vdW-DF-C09 predicts that S4VZr [P2/m, monoclinic] has a net magnetic moment of 0.16 μB per atom.
r2SCAN+D3(BJ)+SOC predicts that 2H-S2V has a net magnetic moment of 0.32 μB per atom.
HSE06 predicts that Ag2CuNi [C2/m, monoclinic] (remark: doubtful: the cell isn't fully relaxed) has a net magnetic moment of 0.24 μB per atom.
In the lab, unstrained Pt3V (I4/mmm) shows a saturation moment per atom of 0.025 μB (4.2 K, high-field magnetization to 150 kOe). BEEF-vdW predicts that TiAl3-type Pt3V ((100) biaxial strain, ε = +2%) has a net magnetic moment of 0.20 μB per atom.
Experimentally, unstrained Au2Mn (I4/mmm) has a saturation moment per atom of 1.16 μB (in a saturating field, field-induced ferromagnetic state, above 20 kOe). PBEsol+SOC predicts that Au2Mn [I4/mmm, tetragonal] (lattice parameters set to TiAu2 values) has a net magnetic moment of 1.34 μB per atom.
PBEsol gives Ir3Nd2Pt [R-3m, rhombohedral] a net magnetic moment of 1.06 μB per atom.
r2SCAN+rVV10 gives Fe2Pd7 [Fmmm] a net magnetic moment of 1.02 μB per atom.
r2SCAN gives Co2Al2GaSi [Imma] a net magnetic moment of 0.04 μB per atom.